Calculated properties

TPSS predicts that SnGe2O6 (space group C2, no. 5) (-1% biaxial strain in the (010) plane) (remark: doubtful) has a direction-averaged hole mass m_h (harmonic mean) of 5.448 mₑ. PET-MAD-S 1.6 (machine-learned potential) predicts that chalcopyrite-type copper indium telluride has a volume of 30.3 Å3/atom. Experiment gives it a volume of 29.33 Å³/atom (diffraction).